With PBE+U, we obtain for Ba2NiZn2F10 (barium nickel zinc fluoride) (space group C2/m, monoclinic) an a-axis lattice constant of 18.79 angstrom, a lattice parameter b of 6.030 angstrom, a lattice parameter c of 8.057 angstrom and a lattice angle β of the conventional cell of 111.2 deg.
With HSE06@PBE, we obtain for CdSnO3 (space group R32) a calculated minimum direct band gap of 1.938 eV. Experiment gives CdSnO3 (Pnma) a band gap of 3.0 eV (powder).
Calculations on ScAgOS (space group I-4m2, tetragonal) with hybrid DFT (HSE06) yield a calculated band gap Eg of 1.1 eV.
Calculations on KInHf2O6 (space group I-42m) (at 4 GPa) with DFT (PBE) yield a mean atomic volume of 13 Å³/atom.
Calculations on WSnS3Se (space group P3m1, trigonal) (-1% biaxial strain in the (0001) plane) with PBE+D3(BJ) yield an a-axis lattice constant of 3.322 angstrom, a lattice parameter c of 12.54 angstrom, a ρ_calc of 6.620 g/cm³, a mean nearest-neighbor separation of 2.523 angstrom, a minimum first-shell distance around W of 2.446 angstrom and a largest W–ligand distance in the first coordination shell of 2.447 angstrom.
Calculations on PtPd2Ni3Si3 (platinum palladium nickel silicide) (space group Amm2, orthorhombic) with MACE-MPA-0 (machine-learned potential) yield a formation energy of -0.6 eV per atom.
With LAK, we obtain for MgV2O6 (magnesium vanadium oxide) (space group C2/m, monoclinic) a calculated minimum direct band gap of 3.178 eV.
With GFN1-xTB (tight binding), we obtain for HfTi3O8 (hafnium titanium oxide) (space group Immm, orthorhombic) (+2.25% biaxial strain in the (001) plane, other dimensions held) (remark: doubtful) a me* of 1.47 m₀.
With DFT (PBEsol), we obtain for TiAl3O6 (titanium aluminum oxide) (space group R3, rhombohedral) (+1.5% biaxial strain in the (0001) plane) a strain perpendicular to the (0001) plane of -1.038 %.
Calculations on BaCa2F6 (barium calcium fluoride) (space group P-3m1, trigonal) with DFT (PBEsol) yield a calculated minimum direct band gap of 6.965 eV.
With PET-OMat-S (machine-learned potential), we obtain for In3P2As (space group C222, orthorhombic) a compression modulus of 54 GPa.
Calculations on GeScInSe4 (space group I-4m2, tetragonal) (+3% biaxial strain in the (001) plane, other dimensions held) with DFT (PBEsol) (remark: doubtful) yield a density of states within about 0.2 eV of the Fermi energy of 0.232 states/eV per atom.